First-principles data

TaCu₂Al₃ [No. 99] by MS-B86bl -> mean density of states in a window of roughly ±0.2 eV centred on EF 0.453 states/eV per atom
Y₄AsP₂Se [No. 10] by PET-OMat-S (machine-learned potential) (remark: without LO-TO splitting) -> ω_max(Γ) 294 cm⁻¹
In₄NP₃ [No. 25] by PBEsol (remark: without LO-TO splitting) -> ω_max(Γ) 482 cm⁻¹
CuGaCl₄ [No. 82] by r²SCAN (remark: doubtful: it relaxed to a cell whose proportions differ from the given one's by over 8%) -> volume per atom 25.0 A^3/atom [measured: CuGaCl4 (P-42c): volume = 24.90 Å³/atom (288 K, diffraction)]